Computed values

Within DFT-PBE, zinc-blende gallium(III) antimonide (space group F4̄3m, no. 216) (+2% biaxial strain parallel to (001)) (remark: without LO-TO splitting) is found to have a top zone-centre optical mode of 212 cm⁻¹. Experimentally, GaSb (F-43m) has a highest zone-centre phonon of 226 cm⁻¹ (by Raman scattering, on a bulk sample).

Within DFT-PBEsol, Na2O (space group Fm-3m) (remark: without LO-TO splitting) is found to have a top zone-centre optical mode of 281 cm⁻¹.

Ti3WAl2C2 (space group P3m1) was studied in PET-MAD-S 1.6 (machine-learned potential) (remark: without LO-TO splitting), where its top zone-centre optical mode equals 633 cm⁻¹.

Within DFT-r2SCAN, tantalum vanadium tungsten carbide (TaVWC₂) (space group R3m, no. 160) (remark: without LO-TO splitting) is found to have a top zone-centre optical mode of 682 cm⁻¹.

rock-salt BaSe (space group Fm-3m) was studied in DFT-PBEsol (remark: without LO-TO splitting), where its top zone-centre optical mode equals 107 cm⁻¹. When BaSe (Fm-3m) is measured, the highest zone-centre phonon is 100 cm⁻¹ (infrared reflection TO mode).

Within PET-OMAD-S (machine-learned potential), silicon(IV) sulfide (SiS₂) (space group P3₂21, no. 154) (remark: without LO-TO splitting) is found to have a top zone-centre optical mode of 537 cm⁻¹. Experiment gives SiS2 (bulk chain structure of edge-sharing tetrahedra, Ibam) a highest zone-centre phonon of 630 cm⁻¹ (Raman).

NbCu3 (space group Pm-3m) was studied in DFT-PBEsol (remark: without LO-TO splitting), where its top zone-centre optical mode equals 197 cm⁻¹.

Within DFT-PBEsol, CsBr₂F (space group P4/mmm, no. 123) (+3% biaxial strain parallel to (001)) (remark: without LO-TO splitting) is found to have a top zone-centre optical mode of 273 cm⁻¹.

Ta2RhAl5 (space group P4/mmm) was studied in DFT-PBEsol (remark: without LO-TO splitting), where its top zone-centre optical mode equals 344 cm⁻¹.

ThCr2Si2-type LaIr₂Si₂ was studied in PET-OMAD-S (machine-learned potential) (remark: without LO-TO splitting), where its top zone-centre optical mode equals 405 cm⁻¹.

Within DFT-PBEsol, ordered Zr₀.₂₅Ti₀.₅Hf₀.₂₅N (space group P4mm, no. 99) (remark: without LO-TO splitting) is found to have a top zone-centre optical mode of 631 cm⁻¹.

ordered GaAs₀.₇₅Sb₀.₂₅ (space group P3m1, no. 156) was studied in PET-OMAD-S (machine-learned potential) (remark: without LO-TO splitting), where its top zone-centre optical mode equals 250 cm⁻¹.

chalcopyrite lithium selenogallate was studied in DFT (LDA) (remark: without LO-TO splitting), where its top zone-centre optical mode equals 364 cm⁻¹.

ordered In₀.₅Ga₀.₅Sb (space group P4/mmm, no. 123) was studied in DFT-PBE (remark: without LO-TO splitting), where its top zone-centre optical mode equals 147 cm⁻¹.

Within DFT-PBEsol, B1 sodium bromide (-1.5% biaxial strain parallel to (110)) (remark: without LO-TO splitting) is found to have a top zone-centre optical mode of 155 cm⁻¹. In experiments on NaBr (Fm-3m), the highest zone-centre phonon is 135 cm⁻¹ (film, far-infrared transmission).

hafnium ruthenium nickel silicide (HfRuNiSi₂) (space group I4̄m2, no. 119) was studied in DFT-r2SCAN (remark: without LO-TO splitting), where its top zone-centre optical mode equals 543 cm⁻¹.